{"formula": "open-framework Si (Si24)", "sg": "Cmcm", "xc": "PBE", "lattice constant a [Å]": 3.854, "lattice constant b [Å]": 10.75, "lattice constant c [Å]": 12.75, "density [g/cm³]": 2.119, "mean distance to the nearest neighbour [Å]": 2.354, "measured": "a = 3.815, b = 10.684, c = 12.628 Å (single crystal, 100 K, single-crystal X-ray diffraction, on the paper's own axes), density 2.163 g/cm³ (Si24)"}
{"formula": "Al₂Ga₂GeO₈", "sg": "#12", "case": "ε_[010] = +1%, uniaxial", "xc": "PBEsol", "lattice constant a [Å]": 11.88, "lattice constant b [Å]": 2.984, "lattice constant c [Å]": 9.276, "density [g/cm³]": 4.853, "mean distance to the nearest neighbour [Å]": 1.847, "shortest distance from Ge to its first shell of neighbours [Å]": 1.844}